[rev-vdW-DF2] RbI in I4/mcm: formation energy from the elements = -1.43 eV/atom; vs measured: RbI (Fm-3m): formation enthalpy = -330 kJ/mol (298 K, thermochemical table)
[r2SCAN+rVV10] Ca2 I6 Th1 in P2/m: mean atomic volume = 39.6 Å³ per atom